Task: estimate the LDA result for MnPdTe<sub>2</sub>(10-10) in #164 (14.3 Å film).
Answer: DOS within ~0.2 eV of E<sub>F</sub> 0.606 states/eV per atom, spin polarization near the Fermi level -1.67 % and largest atomic spin magnetic moment 3.581 Bohr magnetons

Task: estimate the GGA-PBE result for Ga2LaYO6 in R32.
Answer: E<sub>f</sub> -2.65 eV per atom

Task: estimate the LDA result for Au3Li in Pm-3m.
Answer: ⟨v<sub>F</sub>⟩ 8.039 10⁵ m/s

Q: What does PBE+D3(BJ) give for the point defect Br<sub>S</sub> (site 1 of 3) in WMoS<sub>3</sub>Te in #156 (1 in 12)?
A: The lattice parameter a is 3.238 Å, the c-axis lattice parameter is 12.61 Å, the average nearest-neighbor distance at the 3-coordinate dopant site is 2.651 Å and the ΔV/V (per-atom volumes) is 1.527 %.

Q: What does GGA-PBE give for HgTeWO<sub>6</sub>(100) in #113 (8.0 Å film)?
A: The conduction band minimum below the vacuum level is 5.22 eV.

Task: estimate the PBE+D3 result for cubic aluminum nitride(110) in #216 (4.6 Å film).
Answer: conduction band minimum below the vacuum level 3.59 eV
Experiment gives AlN (wurtzite, P63mc) an electron affinity of 1.9 eV (298 K).

Q: What does LDA give for BiVC<sub>2</sub> in #156?
A: The DOS within ~0.2 eV of E<sub>F</sub> is 0.490 states/eV per atom.

Q: What does GGA-PBEsol give for Hf<sub>2</sub>CSi(100) in #44 (9.3 Å film)?
A: The DOS within ~0.2 eV of E<sub>F</sub> is 0.718 states/eV per atom.

Task: estimate the GGA-PBE result for Sc substituting for Ti in TiSi3C4 in P-4m2 (1 in 4) (remark: doubtful).
Answer: total spin moment m<sub>s</sub> of the cell 0.111 Bohr magnetons and largest atomic spin magnetic moment 0.018 Bohr magnetons

Task: estimate the HSE06@PBE result for a sheet of InGaSSe in P63mc (2 layers).
Answer: calculated direct gap E<sub>g</sub>,dir 1.982 eV

Task: estimate the GGA-PBEsol result for B<sub>12</sub>GeC<sub>2</sub> in #8.
Answer: lattice parameter a 8.898 Å, length of lattice vector b 5.700 Å and c-axis lattice parameter 5.577 Å

Task: estimate the GGA-PBE result for ReFe<sub>3</sub>(10-11) in #194 (8.8 Å film) (remark: doubtful: it includes the strain energy of another functional's geometry).
Answer: γ<sub>surf</sub> 3.44 J m-2

Q: What does LDA give for the (010) surface of HfNiGeSi in P21/m (5.5 Å film)?
A: The DOS within ~0.2 eV of E<sub>F</sub> is 0.704 states/eV per atom.

Task: estimate the r2SCAN+SOC result for the (11-20) surface of AuPdSn2 in P-3m1 (4.2 Å film).
Answer: work function Φ 4.34 eV

Q: What does optB88-vdW give for ZnSiSb<sub>2</sub> in #160?
A: The DOS within ~0.4 eV of E<sub>F</sub> is 0.214 states/eV per atom.

Task: estimate the GGA-PBEsol result for a (100) film of tantalum arsenide (TaAs) (about 9 Å thick).
Answer: work function Φ 4.76 eV

Q: What does GGA-PBE give for ilmenite-type potassium metaantimonate?
A: The calculated largest E<sub>g</sub> near the Fermi energy is 2.996 eV and the calculated energy separation between the highest filled and lowest empty states is 2.996 eV.

Task: estimate the GGA-PBE result for the point defect Bi<sub>Ge</sub> in Sn<sub>3</sub>Ge<sub>2</sub>SiN<sub>8</sub> in #44 (1 in 4).
Answer: ΔE<sub>sub</sub> 2.94 eV

Q: What does GGA-PBEsol give for Sn<sub>2</sub>SiGe<sub>3</sub>N<sub>8</sub> in #6?
A: The electron band mass is 0.24 m0.

Q: What does GGA-PBEsol give for Mg<sub>2</sub>ZnO<sub>3</sub>(10-10) in #164 (7.8 Å film)?
A: The ionization potential (IP) is 4.06 eV.

Q: What does PET-OMAD-S (machine-learned potential) give for a neutral Sb vacancy in BaHfSbBi in R3m (28-atom cell, from the pure elements)?
A: The ΔE<sub>f</sub> is 2.75 eV.

Q: What does rVV10 give for a sheet of ordered GeS<sub>0.5</sub>Se<sub>0.5</sub> in #26 (2 layers) (remark: doubtful)?
A: The ionization potential (IP) is 4.83 eV.
Measurements on GeS0.5Se0.5 (alloy, Pnma) find an ionisation energy of 5.6 eV (XPS).

Q: What does r²SCAN give for CaGeSi(11-20) in #160 (9.8 Å film)?
A: The ionization potential (IP) is 3.25 eV.

Task: estimate the r2SCAN+rVV10 result for a neutral Ag vacancy in BaAg2O2 in I41/amd (30-atom cell, from the pure elements).
Answer: ΔE<sub>f</sub> 1.45 eV

Q: What does GGA-PBE give for a (11-20) film of CaMg<sub>2</sub>Bi<sub>2</sub> (about 10 Å thick, with As for the outermost Bi)?
A: The ionization potential (IP) is 3.89 eV.

Q: What does PET-MAD-S 1.6 (machine-learned potential) give for PbSn<sub>3</sub>O<sub>8</sub>(010) in #65 (10.4 Å film)?
A: The γ<sub>surf</sub> is 1.12 J m-2.

Task: estimate the PET-OMat-S (machine-learned potential) result for AuIn<sub>2</sub> in #129 (remark: doubtful: it relaxed to a cell whose proportions differ from the given one's by over 8%).
Answer: E<sub>f</sub> -0.08 eV per atom
Experiment gives AuIn2 (Fm-3m) a formation enthalpy of -18 kcal/mol (298.15 K).

Q: What does GGA-PBE give for the (110) surface of BeFeCoSi in F-43m (9.4 Å film) (remark: doubtful)?
A: The work function Φ is 4.60 eV.

Task: estimate the GGA-PBE result for a (110) film of W (about 13 Å thick).
Answer: calculated bandgap 0.00 eV

Q: What does PBE+D3(BJ) give for InGaN2 in Cm?
A: The electron band mass is 0.06 m0.

Q: What does HSE06@PBE give for InGa<sub>2</sub>N<sub>3</sub>(100) in #36 (9.9 Å film)?
A: The ionization potential (IP) is 6.85 eV.

Task: estimate the LDA+SOC result for a sheet of GaAlO<sub>3</sub> in #160 (3 layers) (remark: doubtful).
Answer: work function Φ 8.66 eV